## Sc4BiSe3 [Fmmm]
HSE06 results
calculated band gap: 0.00 eV

## PdNb$_{2}$Si$_{2}$ [P4/mbm], (100) surface, 19.1 Å thick
r²SCAN results
calculated band gap: 0.00 eV

## CaScCu2Ga2 [P-3m1], (11-20) surface, 6.4 Å film
TASK results
calculated band gap: 0.00 eV

## AuCsTe [Pmma], (001) surface, 21.8 Å thick
HSE06 results
calculated band gap: 1.86 eV

## Sn$_{2}$SrTe$_{3}$ [Immm], (100) surface, 9.1 Å thick
PBEsol results
calculated band gap: 0.92 eV

## Sr$_{4}$O$_{2}$TeSe [Amm2]
PBEsol results
calculated band gap: 1.48 eV

## Zn$_{6}$NbTi [P4/mmm]
HSEsol results
calculated band gap: 0.00 eV

## PdTa$_{4}$ [P$\bar{1}$]
HSE06 results
calculated band gap: 0.00 eV

## PdPtHfMg [F$\bar{4}$3m], (110) surface, 4.6 Å thick
HSE06 results
calculated band gap: 0.00 eV

## Al$_{2}$In$_{3}$P$_{5}$ [C2/m], (010) surface, 3.7 Å thick
HSE12+SOC results
calculated band gap: 0.91 eV
experiment: Al2In3P5 (alloy, P63mc): band gap = 2.23 eV (nanostructure, 300 K, photoluminescence)

## ZnCd$_{2}$Se$_{3}$ [P31m]
HISS results
calculated band gap: 2.10 eV
experiment: ZnCd2Se3 (alloy, P63mc): band gap = 1.99 eV (295 K, photoluminescence)

## Ga$_{2}$CuAuLa [P4/nmm]
SOGGA results
calculated band gap: 0.00 eV

## Co$_{5}$Fe$_{3}$ [I4/mmm]
HSE06 results
calculated band gap: 0.00 eV

## GaAgPd$_{2}$ [P4/mmm], (110) surface, 6.2 Å thick
PBEsol results
calculated band gap: 0.00 eV

## HgRb$_{2}$O$_{2}$ [I4/mmm], (110) surface, 11.6 Å thick
HSE12s+SOC results
calculated band gap: 3.68 eV

## PbClI [P4/nmm], (100) surface, 11.8 Å thick
HISS+SOC results
calculated band gap: 2.79 eV